| Crystal | Space group | System | Method | Remark | Result | experiment |
|---|---|---|---|---|---|---|
| Ag2Se3Si | P21/c, no. 14 | -3.6% uniaxial deformation along [010], cell otherwise fixed | DFT (PBEsol) | without LO-TO splitting | maximum zone-center phonon frequency (no LO-TO splitting) 453 cm^-1 | - |
| K2Li2Se4Zr | C222, no. 21 | - | DFT (PBEsol) | - | CBM effective mass 1.06 m0 | - |
| Ag3Cu | P-6m2, no. 187 | - | LDA+SOC | - | calculated band-gap energy 0.00 eV | - |
| PtAg5 | P-62m | - | PET-OMat-S (machine-learned potential) | - | lowest zone-center optical phonon frequency (negative if imaginary) 62.42 cm^-1 | - |
| Co2NiAl | P4/mmm | -3% uniaxial strain along [110], other dimensions held | DFT (PBEsol) | - | net magnetic moment μ 0.67 μ_B/atom | - |
| AsCd4P2Rb | R-3m, no. 166 | - | MS-PBEl | - | V/N 26.5 Å³/atom | - |
| wurtsalt ZnZrN2 | P3m1 | -1.5% biaxial strain in the (0001) plane | r2SCAN meta-GGA | - | unit-cell edge length a 3.232 Å; cell length c 5.325 Å; D_calc 6.366 g cm⁻³; average nearest-neighbor distance 2.028 Å; shortest center-to-vertex distance in the Zr coordination polyhedron 2.118 Å; distance from Zr to its farthest first-shell neighbor 2.315 Å | - |
| As4Cd2GeSi | I-4, no. 82 | at 3 GPa | DFT (PBEsol) | - | V/N 23.3 Å³/atom | - |
| BaF6FeIn | P3m1, no. 156 | - | SevenNet-0 (machine-learned potential) | - | lowest zone-center optical phonon frequency (negative if imaginary) -39.65 cm^-1 | - |
| hexagonal B2Nb | - | - | r2SCAN meta-GGA | - | ΔHf -0.76 eV atom⁻¹ | formation enthalpy = -219 kJ/mol (298 K, calorimetry) |
| AsGa3PSb | Cm, no. 8 | - | HSE06 hybrid DFT | - | ΔHf -0.35 eV atom⁻¹ | - |
| 1T-PdSe2 | P-3m1, no. 164 | at 1 GPa | vdW-DF-C09 | - | density of electronic states g(E) within roughly 0.2 eV on either side of the Fermi level 0.427 states/eV per atom; mean Fermi speed 5.814 10⁵ m/s | - |
| C5Mo2W3 | Amm2, no. 38 | - | r²SCAN+D3(BJ) | - | ΔHf -0.23 eV atom⁻¹ | - |
| K2TeCl4 | I4/mmm | - | r2SCAN meta-GGA | without LO-TO splitting | maximum zone-center phonon frequency (no LO-TO splitting) 259 cm^-1 | - |
| AsNi2SiY | Fmm2, no. 42 | - | PET-OMat-S (machine-learned potential) | - | V/N 15.4 Å³/atom | - |
| HfInTiZn | P4mm, no. 99 | (001) plane strained biaxially by +1.2% | HSE06 hybrid DFT | - | lowest zone-center optical phonon frequency (negative if imaginary) 98.30 cm^-1 | - |